According to PBEsol, brannerite-type CdV2O6 (C2/m) has a shortest V–neighbor distance in the first coordination shell of 1.681 Å and a maximum first-shell bond length around vanadium of 1.854 Å.
According to r²SCAN, orthorhombic BaBiO2Cl (Cmcm) has a calculated band gap of 3.74 eV. When it is measured, the band gap is 3.71 eV (powder, UV-vis diffuse reflectance).
At the PBEsol level, monoclinic HfTaSi4 (P2/c) shows a formation energy of -0.59 eV/atom.
At the PET-OMAD-S (machine-learned potential) level, Hf3Ti2Ga3 (P63/mcm) (+1.2% biaxial strain in the (0001) plane) shows a V/N of 18.0 Å³ per atom.
According to MACE-MPA-0 (machine-learned potential), trigonal GeSi7C7Sn (P3m1) has a Hill shear modulus of 85.98 GPa, an aggregate Young's modulus Y (VRH) of 218.9 GPa, a second-order elastic constant C11 of 305.6 GPa, a second-order elastic constant C12 of 92.13 GPa, a second-order elastic constant C13 of 97.06 GPa and a second-order elastic constant C33 of 263.3 GPa.
According to r²SCAN, monoclinic AuFeHf2F11 (C2/m) has a magnetic moment of 0.27 μ_B/atom.
At the PBEsol level, rock-salt ScP (at p = 4 GPa) shows an a-axis lattice constant of 5.189 Å, a ρ of 3.610 g cm⁻³, an average distance from each atom to its closest neighbor of 2.594 Å, a shortest P–neighbor distance in the first coordination shell of 2.594 Å, a maximum first-shell bond length around phosphorus of 2.594 Å and a volumetric strain of -3.501 %. As measured, ScP (Fm-3m) at ambient pressure has a = 5.312 Å (X-ray diffraction) and a density of 3.364 g/cm³ (X-ray).
According to MACE-MPA-0 (machine-learned potential), tetragonal CaSrNb2O6 (P4/mmm) has a lowest zone-center optical phonon frequency (negative if imaginary) of -124.8 cm-1.